Simulation summary

Crystal & Space group & Case & Functional & Volume [Å³ per atom] & experiment \\
\hline
La₄₇ScNi₁₅B & Cm & spin-unpolarized & r2SCAN & 30.0 & - \\
Pd₅RhTe₄ & C2 & - & PBEsol & 20.5 & - \\
ordered Ge₀.₂₅Si₀.₇₅C & I4̄2m & - & r2SCAN+rVV10 & 10.7 & - \\
Ba₁₁As₄Se₅ & Cc & - & r2SCAN & 36.5 & - \\
delta-Ga₂O₃ & - & - & HSE06 & 9.9 & Ga2O3 (C2/m): volume 10.44 Å³/atom (273 K, diffraction) \\
Be₂GaGe₂N₅ & C222₁ & - & r2SCAN & 9.6 & - \\
BeBCN₃ & P6₃/m & - & HSE06 & 11.3 & - \\
TaSiAs & P4/nmm & - & vdW-DF-cx & 15.9 & volume 16.03 Å³/atom (diffraction) \\